DFT results

PBEsol predicts that Nb1 O10 Ta2 V1 [No. 25] (remark: doubtful) has a hole conductivity effective mass (directional harmonic mean) of 2.421 m_e. r2SCAN gives tetragonal perovskite KNbO3 ([110] axis strained uniaxially by -2.25%) a calculated lowest direct band-gap energy E_dir of 2.851 eV. HSE06@PBE gives As1 O6 Pb1 Sb1 [No. 149] (+1% isotropic strain within the (0001) plane) a calculated energy band gap of 2.99 eV. HSE06@PBE predicts that ordered Hf0.5Zr0.5S2 [No. 164] ([1-100] axis strained uniaxially by -3%) has a calculated energy band gap of 1.49 eV. PBEsol+D3(BJ) gives BiTeCl [P63mc] (+3% biaxial strain in the (0001) plane) a calculated energy band gap of 0.92 eV. Measurements on unstrained BiTeCl (polar hexagonal layered, P63mc) find a band gap of 0.7 eV (optical spectroscopy). PET-MAD-S 1.6 (machine-learned potential) predicts that Si2 Ti1 W1 [No. 25] has an average volume per atom of 14.5 Å³/atom. PBE gives ordered Ga0.5Al0.5P [No. 160] (-3% isotropic strain within the (0001) plane) a strain-induced change in total energy of 21.35 meV per atom and an average in-plane stress (σxx + σyy)/2 (tensile > 0) of -5.650 GPa. PBEsol gives ordered Mg0.25Zn0.75O [No. 156] (-2.4% isotropic strain within the (0001) plane) a lattice strain perpendicular to the (0001) planes of 2.427 %. r2SCAN predicts that high-temperature Ru2Ge3 has an electron effective mass of 2.01 m_e. PBEsol predicts that Mg1 O3 Zn2 [No. 156] has a crystal density of 4.741 g/cc, a ⟨dNN⟩ of 1.971 Å, a length of lattice vector a of 3.231 Å, a unit-cell edge length c of 7.868 Å and a mean distance between the oxygen site and the 4 closest atoms of 1.975 Å. PBE gives Al2 In1 O6 Y1 [No. 155] (at the lattice parameters of LaYAl2O6) a calculated energy band gap of 1.95 eV. RPBE gives TiTe2 [R3m] (remark: doubtful) a N(E) within ~0.2 eV of EF of 0.492 states/eV per atom. PBEsol predicts that EuPdCdHg [F-43m] has a ΔEf of -0.46 eV per atom. PBEsol gives Sc4InN5 [C2/m] (-0.5% uniaxial strain along [010]) a hole conductivity effective mass (directional harmonic mean) of 0.522 m_e, a strain-induced change in total energy of 0.333 meV per atom and a uniaxial stress (+ tensile, − compressive) of -1.885 GPa. PBE gives In2 Se4 Zn1 [No. 227] an average volume per atom of 25.8 Å³/atom. In the lab, In2 Se4 Zn1 (I-4) shows a volume of 26.60 Å³/atom (diffraction). WC predicts that LaRh2B2C [I4/mmm] has a calculated energy band gap of 0.00 eV. PBE gives ordered Mg0.75Zn0.25O [No. 123] a relative energy E_rel (reference: R-3m structure) of -1.01 meV per atom. r2SCAN predicts that YZnSn [Imma] (on the lattice of YZnPb) has a N(E) within ~0.2 eV of EF of 0.650 states/eV per atom. PBE predicts that CuPt-ordered In0.5Ga0.5As [No. 160] (-0.5% isotropic strain within the (0001) plane) has an average volume per atom of 26.5 Å³/atom. PBE predicts that Si5 Sn1 [No. 44] has a softest optical mode frequency at q = 0 (negative if unstable) of 93.78 1/cm. r2SCAN predicts that Al1 Cu1 [No. 166] has a N(E) within ~0.4 eV of EF of 0.308 states/eV per atom. LDA predicts that GeSiC2 [P-4m2] has an average volume per atom of 10.9 Å³/atom. r2SCAN gives Ge2 Sb1 Sc1 Te5 [No. 156] (remark: doubtful: it includes the strain energy of another functional's geometry) a ΔEf of -0.43 eV per atom. HSE06@PBE predicts that Bi2 Ge1 Sb2 Te7 [No. 156] (remark: doubtful: the step to a band edge, which was taken from another method's bands, may not hold here) has a calculated lowest direct band-gap energy E_dir of 0.454 eV.